Crystal	Space group	System	Theory	Result	observed
Pd<sub>10</sub>CdGaAs<sub>2</sub>	#47	Ag<sub>Pd</sub> defect (next to 2 As), 10% Ag substitution	r2SCAN	unit-cell parameter a 3.945 Å; length of lattice vector b 7.039 Å; c 8.092 Å; average nearest-neighbor distance at the 2-coordinate dopant site 2.658 Å; per-atom volume change ΔV/V<sub>0</sub> 1.383 %	-
SnSb<sub>2</sub>Te<sub>4</sub>	#166	Y<sub>Sb</sub> defect, 12.5% Y substitution	r2SCAN+rVV10	unit-cell parameter a 4.340 Å; c 42.31 Å; average nearest-neighbor distance at the 6-coordinate dopant site 3.086 Å; per-atom volume change ΔV/V<sub>0</sub> 0.970 %	-
ZrTiGe2O8	Cmm2	Sb substituting for Ge (site 1 of 2), 1 in 4	PBEsol	unit-cell parameter a 6.477 Å; length of lattice vector b 6.535 Å; c 6.142 Å; per-atom volume change ΔV/V<sub>0</sub> 3.403 %	-
In<sub>12</sub>Ga<sub>12</sub>PN<sub>19</sub>As<sub>4</sub>	#156	-	r2SCAN	unit-cell parameter a 7.010 Å; c 17.52 Å	-
β-InSe	-	Sn<sub>Se</sub> defect, substitution level 1/16	r2SCAN+D3(BJ)	unit-cell parameter a 4.005 Å; c 17.36 Å; average nearest-neighbor distance at the 3-coordinate dopant site 2.969 Å; per-atom volume change ΔV/V<sub>0</sub> 1.089 %	-
Rh4NiZnIn2	P4/mmm	-	r2SCAN	unit-cell parameter a 4.370 Å; c 6.166 Å	-
CsLaTe<sub>2</sub>	#166	P<sub>Te</sub> defect, substitution level 1/14	r2SCAN	unit-cell parameter a 4.735 Å; c 26.75 Å; average nearest-neighbor distance at the 3-coordinate dopant site 2.911 Å; per-atom volume change ΔV/V<sub>0</sub> -1.472 %	-
CdBr<sub>2</sub>	#186	-	HSE06+D3	unit-cell parameter a 4.021 Å; c 12.84 Å; volumetric mass density 5.028 g/cm³; mean nearest-neighbour (NN) spacing 2.792 Å; mean layer spacing 6.422 Å	a = 3.985, c = 12.561 Å (4-layer polytype, single crystal, single-crystal X-ray diffraction); CdBr2 (R-3m): density 5192 kg/m³ (298 K)